Computed values

Formula & Space group & System & Functional & Remark & Result & experiment \\
\hline
BeGe$_{2}$MgP$_{4}$ & I$\bar{4}$ & -1% (110) biaxial strain & PET-OMAD-S (machine-learned potential) & - & energy relative to the unstrained cell 1.769 meV/atom; mean in-plane stress, positive in tension -1.489 GPa & - \\
cubic strontium dichloride & - & - & r2SCAN+D3(BJ) & - & computed band gap 5.98 eV & band gap = 7.5 eV (Cl K and L2) \\
Ca3SeC3 & P-6m2 & +1% biaxial strain in the (0001) plane & GGA-PBEsol & - & volume 18.8 Å³/atom & - \\
F$_{3}$TlZn & Pm$\bar{3}$m & - & GGA-PBEsol & - & Poisson's ratio (Hill average) 0.333; longitudinal speed of sound in a polycrystal 4.029 km/s; transverse speed of sound in a polycrystal 2.018 km/s; elastic Debye temperature 280.0 K & - \\
Br$_{3}$F & Cmc2$_{1}$ & P = 2 GPa & DD-r2SCANH & - & computed smallest direct gap 3.607 eV & - \\
diindium pentatelluride (In$_{2}$Te$_{5}$) & I4/m & - & HLE16 & doubtful & hole mass (harmonic mean over directions) 0.781 m_e & - \\
Al$_{2}$As$_{2}$In$_{3}$P$_{3}$ & R3m & - & HISS & - & volume 24.2 Å³/atom & - \\
zinc molybdenum oxide (ZnMoO$_{4}$) & I4$_{1}$/a & - & HSE06 & - & computed band gap 3.01 eV & ZnMoO4 (P2/c): optical gap = 3.17 eV (at an unstated temperature, by optical absorption, on a powder of microcrystals) \\
Cl$_{6}$FrRbTi & F$\bar{4}$3m & at the lattice parameters of FrCsTiCl$_{6}$ & DD-r2SCANH & - & computed band gap 5.38 eV & - \\
GaInLaSn & Pmmm & - & HSE06 & - & computed band gap 0.00 eV & - \\
YCu3As2 & P-3m1 & - & WC & - & density of states within about 0.2 eV of the Fermi level 0.090 states/eV per atom & - \\
AsSeSn$_{2}$ & R$\bar{3}$m & - & HSE06 & doubtful: it includes the strain energy of another functional's geometry & energy of formation -0.16 eV/atom & - \\
PdPtS$_{8}$Sn$_{2}$ & P$\bar{1}$ & +3.6% biaxial strain in (100), no Poisson relaxation & HSE06+D3(BJ) & - & lowest optical phonon at the zone centre (negative if imaginary) 76.33 cm⁻¹ & - \\
Mg$_{3}$Se$_{3}$TeZn & Pm & - & r2SCAN+SOC & - & volume 27.0 Å³/atom & - \\
Ru2PtGa4 & I4/mmm & - & GGA-PBEsol & - & bulk modulus 179 GPa & - \\
AgCaGe & P6$_{3}$/mmc & - & rev-vdW-DF2 & doubtful: it includes the strain energy of another functional's geometry & energy of formation -0.44 eV/atom & - \\